Computed values

GGA-PBEsol gives CaPd5 (space group P6/mmm) a density of states within about 0.2 eV of the Fermi level of 0.871 states/eV per atom. GGA-PBE predicts that SnNbBa₂O₆ (space group P4/mmm) (under biaxial strain of +1.5% in the (001) plane, other dimensions fixed) has a density of states within about 0.2 eV of the Fermi level of 0.106 states/eV per atom and a mean in-plane stress, positive in tension of 4.475 GPa. GGA-PBE predicts that rock-salt TiN (-1.2% axial strain in the [111] direction) has a volume of 9.5 Å³ per atom. In experiments on unstrained TiN (Fm-3m), the volume is 9.51 Å³/atom (diffraction). PBE+D3(BJ) gives AlGa₂PAs₂ (space group Pm) (biaxially strained by +1% in the (001) plane) an electron effective mass of 0.17 electron masses. GGA-PBEsol predicts that YYbH₂O₄ (space group Pm) has an electron effective mass of 0.44 electron masses. GGA-PBE predicts that CrTiPb₂O₆ (space group P4/mmm) (constrained to the Ca₂TiCrO₆ lattice) has a magnetic moment of 0.20 μB per atom. HSE gives InScY₆N₈ (space group R3̄m) a computed smallest direct gap of 1.875 eV. PBE+U predicts that MgEuCoAl3 (space group Pmma) has a magnetic moment of 0.00 μB per atom. rev-vdW-DF2 predicts that Ba2CaOsO6 (space group Fm-3m) has a magnetic moment of 0.18 μB per atom. MACE-MPA-0 (machine-learned potential) predicts that Hf₃Sc₂C₄O (space group R3m) has a lowest optical phonon at the zone centre (negative if imaginary) of 67.61 cm⁻¹. GGA-PBEsol gives MoTiN₂ (space group P6̄m2) a density of states within about 0.2 eV of the Fermi level of 0.577 states/eV per atom and a mean Fermi velocity of 2.733 10⁵ m/s. GGA-PBEsol predicts that Sr2HfPbO6 (space group Amm2) has an electron effective mass of 0.26 electron masses.